Within PET-OMat-S (machine-learned potential), InGa3As3Sb in Pm is found to have a formation enthalpy of -0.23 eV/atom.
MoAl in Fd-3m was studied in MS2, where its density of states within about 0.2 eV of the Fermi energy equals 0.277 states/eV per atom.
Within GGA-PBEsol, LaPdGe2Si in I4mm (ε_biax = -2% in the (100) plane) is found to have a cell volume per atom of 18.7 A^3/atom.
NiO in R-3m was studied in HSE, where its computed energy gap equals 4.52 eV. As measured, NiO (R-3m) has a band gap of 3.5 eV (4 K, optical reflectivity).
Within DFT-LDA, Nb2TiC3 in Immm (remark: doubtful: it includes the strain energy of another functional's geometry) is found to have a formation enthalpy of -0.76 eV/atom.
Within PBE0, CdO in P3m1 is found to have a computed direct gap E_g,dir of 1.659 eV. In experiments on CdO (Fm-3m), the smallest direct gap is 2.22 eV (polycrystal, optical, degenerate n-type, annealed at 800 C, Burstein shifted, photocurrent spectroscopy).
CsO4Br in I41/amd was studied in sX-LDA, where its computed energy gap equals 6.38 eV.
Within r²SCAN, NiRh2 in Immm is found to have a density of states within about 0.2 eV of the Fermi energy of 1.633 states/eV per atom, an avg. Fermi velocity v_F of 2.802 10⁵ m/s, a direction-averaged Drude plasma frequency of 6.106 eV and a bulk resistivity × MFP, directional mean of 4.981 10⁻¹⁶ Ω m².
Within OFR2, HfNb5Pd2 in Immm (ε_biax = +2% in the (100) plane) is found to have a cell volume per atom of 17.3 A^3/atom.
Within GGA-PBEsol, Cd2HgBe2Te5 in R3m (remark: without LO-TO splitting) is found to have a highest optical phonon frequency at Γ of 466 cm-1.
Within vdW-DF-C09, GeSi2 in I41/amd is found to have a computed energy gap of 0.42 eV.
Within r²SCAN+rVV10, Mo3Se2Te4 in P3m1 (remark: without LO-TO splitting) is found to have a highest optical phonon frequency at Γ of 337 cm-1.